When a (100)-oriented TiTaGe$_{2}$Si$_{2}$ surface (C2, monoclinic) (8.5 Å thick) is calculated with GGA-PBEsol, the E$_{vac}$ − E$_{F}$ is 4.35 eV.

When a (001)-oriented r-TiAl$_{2}$ surface (12.1 Å thick) is calculated with GGA-PBE, the E$_{vac}$ − E$_{F}$ is 4.00 eV.

We ran GGA-PBE on a (110)-oriented half-Heusler MnPtSb surface (4.4 Å thick) and found that its E$_{vac}$ − E$_{F}$ is 4.40 eV.

When a (001)-oriented β-iron monoboride surface (8.0 Å thick) is calculated with GGA-PBE, the E$_{vac}$ − E$_{F}$ is 4.69 eV. When FeB (Pnma) is measured, the work function is 3.6 eV.

We ran r²SCAN on a Cl dopant on a Te site (ClTe) in a sheet of HfTeS$_{2}$ (25% Cl-doped) (remark: doubtful) and found that its E$_{vac}$ − E$_{F}$ is 5.34 eV.

We ran GGA-PBE on a (110)-oriented Ti$_{2}$ZnSi surface (Pmmm, orthorhombic) (4.5 Å thick) and found that its E$_{vac}$ − E$_{F}$ is 4.49 eV.

We ran GGA-PBE on a (100)-oriented ordered Zr$_{0.5}$Ti$_{0.5}$Si surface (Pmn2$_{1}$, orthorhombic) (5.6 Å thick) and found that its E$_{vac}$ − E$_{F}$ is 3.63 eV.

When a (11$\bar{2}$0)-oriented MnSiSb$_{2}$ surface (P3m1, trigonal) (6.0 Å thick) is calculated with DFT-LDA, the E$_{vac}$ − E$_{F}$ is 4.95 eV.

When a freestanding sheet of ordered Hf$_{0.5}$Zr$_{0.5}$Se$_{1.5}$Te$_{0.5}$ (Pm, monoclinic) (number of layers: 2) is calculated with GGA-PBE, the E$_{vac}$ − E$_{F}$ is 4.95 eV.

We ran GGA-PBEsol on a (111)-oriented face-centered cubic palladium surface (9.0 Å thick) and found that its E$_{vac}$ − E$_{F}$ is 5.37 eV. Experimentally, it has a work function of 5.44 eV ((111) face).

We ran PBEsol+SOC on a (001) thin film of Al (aluminium) (~10 Å thick, outermost Al replaced by In) (remark: doubtful) and found that its E$_{vac}$ − E$_{F}$ is 3.85 eV.

We ran GGA-PBE on a (100)-oriented Ag$_{2}$CuAl surface (I$\bar{4}$m2, tetragonal) (5.7 Å thick) and found that its E$_{vac}$ − E$_{F}$ is 4.36 eV.

When a freestanding sheet of graphite (carbon) (P6$_{3}$/mmc, hexagonal) (1 layer thick) is calculated with optB88-vdW (remark: doubtful), the E$_{vac}$ − E$_{F}$ is 4.49 eV. As measured, C (graphene, P63/mmc) has a work function of 4.5 eV (monolayer, UPS).

When a (001)-oriented Pd$_{2}$Ni$_{3}$ surface (Immm, orthorhombic) (19.9 Å thick) is calculated with GGA-PBEsol, the E$_{vac}$ − E$_{F}$ is 4.75 eV.

We ran GGA-PBE on a (001)-oriented NiCu$_{6}$ surface (C2/m, monoclinic) (7.6 Å thick) and found that its E$_{vac}$ − E$_{F}$ is 4.52 eV.

We ran GGA-PBEsol on a (001)-oriented FeB-type titanium monosilicide surface (Pnma, orthorhombic) (7.5 Å thick) and found that its E$_{vac}$ − E$_{F}$ is 4.12 eV.